Computed values

ordered Mg0.25Cd0.25Hg0.5Se (I-42m), -0.8% strain applied along the [100] axis by evGW0@r²SCAN -> calculated lowest direct bandgap 0.976 eV
Sr2AuBiO6 (C2/m) by HISS -> calculated lowest direct bandgap 3.672 eV
K3AgCl4 (Cmmm) by DD-PBE0 -> calculated lowest direct bandgap 6.614 eV
GeSe2O6 (P2_1/c), biaxial ε∥ = -1%, (100) plane by HSE06 -> calculated lowest direct bandgap 5.896 eV; vs measured: unstrained GeSe2O6 (P21/c): band gap = 5.27 eV (powder, optical diffuse reflectance)
InGa6P7 (R3m), 6 GPa by HISS -> calculated lowest direct bandgap 2.516 eV
ordered CdS0.5Se0.5 (R3m) by HSE06 -> calculated lowest direct bandgap 1.652 eV
KNaTiF6 (P312), +3% (10-10) biaxial strain, out-of-plane dimension fixed by DD-RSH-CAM -> calculated lowest direct bandgap 12.71 eV
SrZrAs2O8 (C2/m) by vdW-DF-cx -> calculated lowest direct bandgap 3.614 eV
SrZn2F6 (C2/m), biaxial ε∥ = +1.2%, (001) plane by vdW-DF-cx -> calculated lowest direct bandgap 5.039 eV
KB2TaO6 (R-3) by HSE06 -> calculated lowest direct bandgap 5.099 eV
kesterite CuAgZnSnS4 by r²SCAN0 -> calculated lowest direct bandgap 2.180 eV; vs measured: CuAgZnSnS4 (I-4): band gap = 1.57 eV (film, reflectance)
ordered Cs0.5Rb0.5HI2 (I422) by HSE06 -> calculated lowest direct bandgap 4.739 eV, polycrystalline shear modulus in the Voigt-Reuss-Hill approximation 3.82 GPa, isotropic Young's modulus in the Voigt–Reuss–Hill (VRH) scheme 9.85 GPa, elastic tensor component C11 13.53 GPa, elastic tensor component C12 8.13 GPa, elastic tensor component C13 4.54 GPa
ZnPbP2 (I-42d), in the ZnSnP2 lattice by PBEsol0 -> calculated lowest direct bandgap 1.289 eV
Ga2AlN3 (I-4m2), 5 GPa by r²SCAN -> calculated lowest direct bandgap 3.074 eV; vs measured: Ga2AlN3 (alloy, P63mc): band gap = 4.09 eV (film, photoluminescence peak)
LiIn2PS2 (I-4m2) by HSE12 -> calculated lowest direct bandgap 2.448 eV
Ba3STe2 (I4/mmm) by MN15 -> calculated lowest direct bandgap 3.382 eV
ordered CaS0.5Te0.5 (R-3m) by TASK -> calculated lowest direct bandgap 3.465 eV
rock-salt CaTe (Fm-3m), +3% biaxial strain in the (110) plane by PBE0 -> calculated lowest direct bandgap 3.915 eV
ordered Mg0.5Hg0.5S (P3m1) by r²SCAN+D3(BJ) -> calculated lowest direct bandgap 0.968 eV
ZnHfO3 (Pnma) by OFR2 -> calculated lowest direct bandgap 3.099 eV
ordered Cs0.5Rb0.5CdP (P4mm), biaxial ε∥ = +1.6%, (001) plane by HSE06 -> calculated lowest direct bandgap 1.167 eV, E_strained − E_unstrained 2.776 meV atom⁻¹, average in-plane stress (σxx + σyy)/2 (tensile > 0) 0.931 GPa
potassium metaphosphate (KPO3) (R3m) by PBE0@PBE -> calculated lowest direct bandgap 6.147 eV
TlHCl (I4/mmm) by mBJ -> calculated lowest direct bandgap 4.702 eV
Sn2HfSiO6 (R3) by HSE06 -> calculated lowest direct bandgap 4.212 eV